Task: estimate the r2SCAN meta-GGA result for TaSi₄GeC₄ [Cm, No. 8].
Answer: density 5.444 g/cm³, mean distance to the nearest neighbour 1.941 Å, lattice constant a 17.21 Å, lattice constant b 3.139 Å, lattice constant c 4.837 Å and β of the conventional cell 104.8 °

Q: What does DFT (PBEsol) give for the magnesium gallium tin nitride MgGa₂SnN₄ [I-42m, No. 121]?
A: The elastic constant C13 is 127.6 GPa, the elastic constant C33 is 223.1 GPa, the elastic constant C44 is 114.3 GPa, the Poisson's ratio (Hill average) is 0.286, the longitudinal speed of sound in a polycrystal is 6.819 km/s and the transverse speed of sound in a polycrystal is 3.730 km/s.

Task: estimate the DFT-LDA result for BaCaCdO3 [Cmcm] (remark: doubtful: it includes the strain energy of another functional's geometry).
Answer: formation energy -2.36 eV/atom

Q: What does vdW-DF3-opt1 give for Sc3Ir2Cu [P4/mmm]?
A: The volume is 16.4 Å³/atom.

Task: estimate the PET-MAD-S 1.6 (machine-learned potential) result for the barium lead fluoride BaPb₃F₈ [Pm-3m, No. 221].
Answer: Poisson's ratio (Hill average) 0.342, longitudinal speed of sound in a polycrystal 3.879 km/s, transverse speed of sound in a polycrystal 1.899 km/s and elastic Debye temperature 242.4 K

Task: estimate the HSE06 hybrid DFT result for InZn₂ intermetallic [R-3m, No. 166].
Answer: calculated band gap 0.00 eV

Task: estimate the SCAN result for Cs₂NaTaTe₂Se₂ [C2, No. 5].
Answer: hole mass (harmonic mean over directions) 0.988 m_e and energy of mixing from Cs2NaTaSe4 and Cs2NaTaTe4 in the I-42m structure -0.482 meV/atom

Task: estimate the PBEsol+SOC result for RuZn2 [P4/mmm] (remark: doubtful).
Answer: density of states within about 0.2 eV of the Fermi level 0.644 states/eV per atom

Task: estimate the r2SCAN meta-GGA result for In₄Al₃P₄Sb₃ [R3m, No. 160].
Answer: lowest optical phonon at the zone centre (negative if imaginary) 27.37 cm⁻¹, mean lattice thermal conductivity at 300 K 13.72 W/(m K), lattice thermal conductivity across the c axis at 300 K 16.38 W/(m K) and mean lattice thermal conductivity at 300 K with a single isotope of each element 13.82 W/(m K)

Task: estimate the HSE06 hybrid DFT result for V₂Ga₃ intermetallic [C2/m, No. 12].
Answer: density of states within about 0.2 eV of the Fermi level 0.241 states/eV per atom, shear modulus (Hill average) 84.93 GPa, Young's modulus (Hill average) 211.5 GPa, Poisson's ratio (Hill average) 0.245, longitudinal speed of sound in a polycrystal 5.896 km/s and transverse speed of sound in a polycrystal 3.426 km/s

Q: What does DFT-LDA give for LaZn₂ intermetallic [P6/mmm, No. 191]?
A: The volume is 21.1 Å³/atom.
Measurements on LaZn2 (Imma) find a volume of 23.00 Å³/atom (diffraction).

Q: What does HSE06 hybrid DFT give for the cesium yttrium indium bromide CsYIn₂Br₆ [R3, No. 146]?
A: The bulk modulus is 11 GPa.

Task: estimate the r2SCAN+rVV10 result for inverse Heusler Co₂NiGa.
Answer: formation energy -0.13 eV/atom

Task: estimate the PET-OMAD-S (machine-learned potential) result for LuNaSSe [R-3m, No. 166] (remark: without LO-TO splitting).
Answer: highest zone-center phonon frequency 247 cm-1

Q: What does HSE06 hybrid DFT give for the thallium gallium aluminum antimonide TlGa₃Al₂Sb₆ [P3m1, No. 156]?
A: The calculated smallest direct gap is 0.228 eV.

Task: estimate the r2SCAN meta-GGA result for the magnesium cadmium telluride MgCd₂Te₃ [Cmc2₁, No. 36] (uniaxial ε_[001] = -2.25%, ε⊥ = 0).
Answer: mean distance to the nearest neighbour 2.788 Å, shortest distance from Mg to its first shell of neighbours 2.768 Å and longest distance from Mg to its first shell of neighbours 2.777 Å

Q: What does DFT (PBEsol) give for the tantalum niobium vanadium nitride TaNbVN₃ [P-6, No. 174]?
A: The resistivity times mean free path, ρλ (in the basal plane) is 25.08 10⁻¹⁶ Ω m², the resistivity times mean free path, ρλ (along c) is 28.90 10⁻¹⁶ Ω m², the Poisson's ratio (Hill average) is 0.259, the longitudinal speed of sound in a polycrystal is 7.444 km/s, the transverse speed of sound in a polycrystal is 4.244 km/s and the elastic Debye temperature is 641.9 K.

Task: estimate the r2SCAN meta-GGA result for orthorhombic PtGe (under biaxial strain of -0.75% in the (100) plane).
Answer: density of states within about 0.2 eV of the Fermi level 0.227 states/eV per atom, energy relative to the unstrained cell 1.115 meV/atom and mean in-plane stress, positive in tension -1.539 GPa

Q: What does HSE06 hybrid DFT give for Cu2IrZn [P4/mmm]?
A: The formation energy is -0.10 eV/atom.

Q: What does DFT (PBEsol) give for Y₂SeH₄ [R-3m, No. 166]?
A: The lowest optical phonon at the zone centre (negative if imaginary) is 114.4 cm⁻¹.

Q: What does DFT-LDA give for PbZn₄SeTe₄ [I4/mmm, No. 139]?
A: The calculated band gap is 0.00 eV.

Q: What does MACE-MPA-0 (machine-learned potential) give for the sodium barium tin bromide Na₂BaSnBr₆ [R3, No. 146]?
A: The elastic constant C44 is 7.29 GPa, the Poisson's ratio (Hill average) is 0.333, the longitudinal speed of sound in a polycrystal is 2.523 km/s, the transverse speed of sound in a polycrystal is 1.264 km/s and the elastic Debye temperature is 128.1 K.

Task: estimate the DFT (PBEsol) result for the zinc vanadium oxide ZnV₂O₆ [C2, No. 5] ((100)-plane biaxial strain: +1.5%, cell clamped out of plane).
Answer: lowest optical phonon at the zone centre (negative if imaginary) 59.68 cm⁻¹, mean electronic relative permittivity 4.540 and long-wavelength refractive index (mean over directions) 2.131

Q: What does optB86b-vdW give for Hf₂ZrCN₂ [P3m1, No. 156]?
A: The formation energy is -1.71 eV/atom.

Q: What does TASK give for wurtzite ZnO [P6₃mc, No. 186] (under biaxial strain of +1.2% in the (10-10) plane)?
A: The calculated band gap is 2.06 eV.
Measurements on unstrained ZnO (P63mc) find a band gap of 3.3 eV (298 K).

Q: What does HSE06 hybrid DFT give for δ-VN?
A: The calculated band gap is 0.00 eV.
In experiments on it, the band gap is 0 eV (NaCl type, a metal, no gap).

Q: What does DFT (PBEsol) give for Sn₂SiGe₅ [Cm, No. 8]?
A: The highest zone-centre vibration of the computed cell is 349.0 cm⁻¹ and the energy of mixing from SnSi3 and SnGe3 in the Imm2 structure is 6.707 meV/atom.

Q: What does DFT-LDA give for the barium gold tin selenide BaAu₂SnSe₄ [I222, No. 23]?
A: The calculated band gap is 0.65 eV.

Q: What does MACE-MPA-0 (machine-learned potential) give for Ba2Au2Sn [Immm] (-1.5% biaxial strain in the (100) plane)?
A: The lowest optical phonon at the zone centre (negative if imaginary) is 46.95 cm⁻¹.

Task: estimate the PET-MAD-S 1.6 (machine-learned potential) result for the rubidium sodium platinum carbide RbNaPtC₂ [P3m1, No. 156].
Answer: shear modulus (Hill average) 16.85 GPa, Young's modulus (Hill average) 44.72 GPa, elastic constant C11 40.76 GPa, elastic constant C12 22.73 GPa, elastic constant C13 11.01 GPa and elastic constant C33 330.9 GPa

Q: What does DFT-LDA give for RbBa₂O₆At [R-3, No. 148]?
A: The calculated smallest direct gap is 1.933 eV.

Task: estimate the DFT (PBEsol) result for Ti₂GaSn intermetallic [I-4m2, No. 119].
Answer: density of states within about 0.2 eV of the Fermi level 0.650 states/eV per atom, mean Fermi velocity 3.307 10⁵ m/s, shear modulus (Hill average) 68.04 GPa, Young's modulus (Hill average) 171.7 GPa, elastic constant C11 193.9 GPa and elastic constant C12 132.6 GPa